Simulation summary

Compound  Space group  System  Method  Result  experimental value
Mn4Ru2TlTe2  P4/mmm, tetragonal  -  r²SCAN  ρ 7.99 g/cm3; atomisation energy per atom 3.83 eV/atom; D(EF) 0.469 per eV per atom  -
DyNi4B  P6/mmm  -  r2SCAN+U  total-energy difference between valence configurations (trivalent minus divalent) -2.36 eV per ion; volumetric shrinkage −ΔV/V on valence change from 2+ to 3+ 2.8 %  -
TiFe2Be  Fm-3m  -  r²SCAN  ρ 6.30 g/cm3; ΔE vs. competing phases 247 meV/atom; atomisation energy per atom 4.45 eV/atom; D(EF) 0.79 per eV per atom  -
CsSrAs  P4/nmm, tetragonal  -  HSE  theoretical energy band gap 1.6 eV  -
B2 LuIr  -  -  r²SCAN  G 51 GPa; Young modulus 139 GPa  -
antifluorite Li2Te  Fm-3m, cubic  -  r²SCAN  magnetization M 0.0 μB/atom  -
RbFe2F6  P42/mmc  -  r2SCAN+U  ΔHf -2.7 eV/atom  -
LaMn2O6  P-31m  -  r²SCAN  volume 12 A^3/atom  -
spinel ZnMn2O4  -  -  r²SCAN  maximum local moment m_max 3.23 Bohr magnetons; saturation magnetic polarisation Js 0.00 T; energy of the lowest non-ferromagnetic order relative to the ferromagnetic state -68 meV per magnetic atom  -
CaZn(CO3)2  I-42d, tetragonal  -  r²SCAN  magnetization M 0.0 μB/atom  -
LaMn2Si2  I4/mmm, tetragonal  -  GGA-PBE  volume 17 A^3/atom  volume = 17.96 Å³/atom (diffraction)
CaCoN  P42/mmc, tetragonal  -  r²SCAN  ΔHf -0.7 eV/atom  -
LaMnSiF  P4/nmm, tetragonal  double counting: fixed, kelvin: 600  PBEsol+DMFT at 600 K with a fixed double counting  share of the density of states projected onto magnetic ions at the poorer gap edge in dynamical mean-field theory (0 if there is no gap or a wide band sets it) 0.0 %  -
LaFeCrO6  P312  -  r²SCAN  volume 12 A^3/atom  -
trirutile Fe2TeO6  -  -  r2SCAN+U  volume 11 A^3/atom  volume = 10.69 Å³/atom (diffraction)
B2 NiAl  Pm-3m, cubic  -  r²SCAN  volume 12 A^3/atom  volume = 11.96 Å³/atom (diffraction)